DFT results

Within DFT-r2SCAN, CrB2 (R-3m) is found to have a maximum local moment m_max of 1.41 μ_B, a volume magnetization μ0M of 0.00 T, a spin polarization ratio at the Fermi energy (absolute value) of 0.00 % and an energy of the lowest non-ferromagnetic order relative to the ferromagnetic state of -69 meV per magnetic atom. Measurements on CrB2 (P6/mmm) find an ordered moment of 0.5 μB (for Cr, in a cycloidal order, by neutron scattering, on a very thin sample). Zr2BN (R-3m) was studied in DFT-r2SCAN, where its ρ equals 6.62 g/cm3, its energy above the convex hull of competing phases equals 52 meV per atom, its cohesion energy equals 6.94 eV per atom and its electronic density of states at the Fermi level N(EF) equals 0.29 per eV per atom. Within HSE06+D3, ordered Ge0.0625Si0.9375C (P3m1) is found to have a calculated energy band gap of 2.81 eV. Within DFT-r2SCAN, Zn3BeAlAsS4 (P2_1) is found to have a rigidity modulus of 41 GPa and a Young's modulus of 105 GPa.